Simulation summary

| compound | symmetry | functional | volume [Å³ per atom] | measured |
|---|---|---|---|---|
| Al2Sc6N | Fm-3m | r2SCAN | 19 | - |
| BiZr | Cmcm | r2SCAN+D4 | 25 | volume = 24.80 Å³/atom (293 K, diffraction) |
| VCrLaCaO6 | Pc | r2SCAN+U | 11 | - |
| Na2Ge2S5 | Cmcm | r2SCAN+rVV10 | 24 | volume = 24.11 Å³/atom (diffraction) |